Calculated properties

Within PBE+D3(BJ), MoReS2Te2 (P3m1) is found to have a ρ_calc of 8.192 g/cm3, a mean nearest-neighbor separation of 2.506 Å, a lattice constant a of 3.283 Å, a lattice parameter c of 13.06 Å and an average Re-site bond length (3 nearest neighbors) of 2.368 Å.
GaBi (F-43m) (on the lattice of GaSb) was studied in r2SCAN meta-GGA (remark: doubtful), where its D(E) averaged from about 0.2 eV below to about 0.2 eV above E_F equals 0.029 states/eV per atom.
Experiment gives unstrained TiN (Fm-3m) a volume of 9.49 Å³/atom (diffraction). rock-salt TiN (Fm-3m) (+3% uniaxial strain along [001]) was studied in DFT (PBEsol), where its cell volume per atom equals 9.5 Å³ per atom.
Within DFT-LDA, PbAlO2 (P6_3/mmc) is found to have a D(E) averaged from about 0.2 eV below to about 0.2 eV above E_F of 0.265 states/eV per atom.
Within PET-OMat-S (machine-learned potential), ordered In0.5Al0.5N (Cm) (-1.5% uniaxial strain along [010]) is found to have a ΔE vs. the undeformed cell of 2.051 meV per atom and a tension-positive uniaxial stress of -3.369 GPa.
A free-standing 2D crystal of WNbTe4 (+1.5% biaxial strain in its plane) was studied in r2SCAN meta-GGA, where its calculated energy band gap equals 0.00 eV.
Within r2SCAN meta-GGA, InScO3 (Cm) is found to have a harmonic mean of the directional hole effective masses of 2.977 m_0.
B1 GeC was studied in GFN1-xTB (tight binding), where its shear modulus (VRH average) equals 112.5 GPa, its Hill-averaged Young's modulus equals 276.3 GPa, its second-order elastic constant C11 equals 309.1 GPa, its second-order elastic constant C12 equals 98.94 GPa, its second-order elastic constant C44 equals 117.8 GPa and its ν_H equals 0.228.
Cu2CdSnO4 (P-3m1) was studied in SevenNet-l3i5 (machine-learned potential), where its formation enthalpy equals -0.79 eV per atom.
LaYSc2O6 (R32) (at 2 GPa) was studied in DFT (PBE), where its cell volume per atom equals 12.9 Å³ per atom.
Within HSE06 hybrid DFT, a free-standing 2D crystal of In3SbTe6 (on the lattice of Bi3SbTe6) is found to have a calculated minimum direct band gap of 1.224 eV.
grattarolaite (Fe3PO7) (-2.25% biaxial strain in the (0001) plane, other dimensions held) was studied in PET-OMat-S (machine-learned potential) (remark: not the ground state; without LO-TO splitting), where its highest optical phonon frequency at Γ equals 1059 cm-1.
Within DFT (PBEsol), Al3GaZn2O8 (Cm) is found to have a minimum first-shell distance around Zn of 1.944 Å and a longest Zn–neighbour distance in the first coordination sphere of 1.954 Å.
Experimentally, CdSe (P63mc) at ambient pressure has a hole mass of 0.6 m_e (density-of-states). Within GLLB-SC, wurtzite CdSe (P6_3mc) (at 2 GPa) is found to have a harmonic mean of the directional hole effective masses of 0.261 m_0.
AlIn2As3 (P3m1) was studied in GW (G0W0 from PBE), where its calculated minimum direct band gap equals 0.771 eV.
As measured, MgF2 (P42/mnm) has an optical gap of 11.8 eV (single crystal). sellaite (MgF2) (started as rutile) was studied in HSE06@PBE, where its calculated energy band gap equals 9.68 eV.
PbSnBr4 (P2/m) (+3.6% shear strain between [010] and [001]) was studied in rVV10, where its harmonic mean of the directional hole effective masses equals 0.878 m_0.
10H-SiC (P3m1) (+1% uniaxial strain along [1-100]) was studied in DFT (PBE), where its ΔE vs. the undeformed cell equals 1.468 meV per atom and its tension-positive uniaxial stress equals 4.541 GPa.
Within DFT (PBEsol), MnFe2 (C2/m) is found to have a minimum first-shell distance around Mn of 2.441 Å and a longest Mn–neighbour distance in the first coordination sphere of 2.457 Å.
PbGeSi10 (Cm) was studied in r2SCAN meta-GGA, where its formation enthalpy equals 0.13 eV per atom.
Within PBE+D3(BJ), Na2GeSnO4 (P-6m2) (remark: doubtful: it includes the strain energy of another functional's geometry) is found to have a formation enthalpy of -1.35 eV per atom.
ScFeTe3 (Pm-3m) was studied in PET-OMat-S (machine-learned potential), where its second-order elastic constant C11 equals 38.94 GPa, its second-order elastic constant C12 equals 39.92 GPa and its second-order elastic constant C44 equals -10.56 GPa.
ScLi3F2Cl4 (I4/mmm) was studied in PET-MAD-S 1.6 (machine-learned potential), where its cell volume per atom equals 25.1 Å³ per atom.
Mo4Cr2NbHf (P4/mmm) was studied in optB88-vdW (remark: doubtful: the average over energy may be far from the value at the Fermi level itself, and can even change the other way), where its D(E) averaged from about 0.2 eV below to about 0.2 eV above E_F equals 0.713 states/eV per atom.